Q: What does PBEsol give for In₂AlP₂As (P3m1, #156) (P = 6 GPa)?
A: The volume is 22.7 Å³ per atom.

Q: What does PBE give for HfSi₃C₄ (P3m1, #156)?
A: The volume is 11.8 Å³ per atom.

Q: What does MACE-MPA-0 (machine-learned potential) give for TaNbO₅ (P2/m, #10) (remark: doubtful: it relaxed to a cell whose proportions differ from the given one's by over 8%)?
A: The volume is 17.5 Å³ per atom.

Task: estimate the GFN1-xTB (tight binding) result for ordered Ga₀.₂₅Al₀.₇₅P₀.₂₅As₀.₇₅ (Cm, #8) (uniaxial [010] strain of +1.6%).
Answer: volume 22.1 Å³ per atom

Q: What does r²SCAN+D3(BJ) give for GaB₅N₅P (P3m1, #156)?
A: The volume is 10.1 Å³ per atom.

Task: estimate the PET-OMat-S (machine-learned potential) result for hcp Re (biaxial ε∥ = +2%, (112̄0) plane).
Answer: volume 15.4 Å³ per atom
Measurements on unstrained Re (P63/mmc) find a volume of 14.71 Å³/atom (diffraction).

Task: estimate the WC result for NaCl-type KBr.
Answer: volume 35.5 Å³ per atom
Experiment gives it a volume of 35.94 Å³/atom (diffraction).

Q: What does LDA give for In₄N₃As (Amm2, #38) (biaxial ε∥ = -2%, (010) plane)?
A: The volume is 17.6 Å³ per atom.

Q: What does PET-MAD-S 1.6 (machine-learned potential) give for AgAlMo₂O₈ (P2, #3)?
A: The volume is 11.1 Å³ per atom.

Task: estimate the LDA result for RbF (F4̄3m, #216).
Answer: volume 26.4 Å³ per atom
Experimentally, RbF (Fm-3m) has a volume of 22.43 Å³/atom (diffraction).

Q: What does PBE give for ordered Ge₀.₅Si₀.₅O₂ (C222₁, #20)?
A: The volume is 15.3 Å³ per atom.

Q: What does PBE give for PdAuAgBi (R-3m) (at 5 GPa)?
A: The volume is 18.9 Å³ per atom.